{"compound": "aluminium orthoborate (AlBO3)", "space_group": "C2/c, monoclinic", "system": "nonmagnetic calculation", "measured": "AlBO3 (R-3c): volume = 7.91 Å³/atom (diffraction)", "method": "DFT-PBE", "average volume per atom [Å^3/atom]": 7.7}
{"compound": "NaPdH3", "space_group": "Pm-3m", "method": "DFT (r2SCAN)", "average volume per atom [Å^3/atom]": 9.2}
{"compound": "nickel(III) fluoride (NiF3)", "space_group": "R-3, rhombohedral", "method": "DFT (r2SCAN)", "average volume per atom [Å^3/atom]": 10.6}
{"compound": "alpha-trilithium hexahydroaluminate", "measured": "volume = 8.94 Å³/atom (diffraction)", "method": "DFT-PBE", "average volume per atom [Å^3/atom]": 8.8}
{"compound": "PBr2Cl", "space_group": "P-1, triclinic", "method": "r2SCAN+D4", "average volume per atom [Å^3/atom]": 31.6}
{"compound": "CaNi3B2", "space_group": "P6222", "method": "DFT-PBE", "average volume per atom [Å^3/atom]": 11.0}
{"compound": "Fe2CoSe4", "space_group": "P21/m, monoclinic", "method": "DFT (r2SCAN)", "average volume per atom [Å^3/atom]": 23.9}
{"compound": "Sr4Mn2O7", "space_group": "Amm2", "method": "r2SCAN+U", "average volume per atom [Å^3/atom]": 14.8}
{"compound": "Ga2U2Te", "space_group": "R-3m, rhombohedral", "method": "DFT-PBE", "average volume per atom [Å^3/atom]": 24.6}
{"compound": "Fe2Cu2Ba4O9", "space_group": "C2, monoclinic", "method": "DFT (r2SCAN)", "average volume per atom [Å^3/atom]": 16.2}
{"compound": "Na2SrCu2As2", "space_group": "P63/mmc", "method": "DFT (r2SCAN)", "average volume per atom [Å^3/atom]": 20.8}
{"compound": "Ir3CeSi2", "space_group": "Imma, orthorhombic", "measured": "volume = 16.33 Å³/atom (diffraction)", "method": "DFT (r2SCAN)", "average volume per atom [Å^3/atom]": 16.3}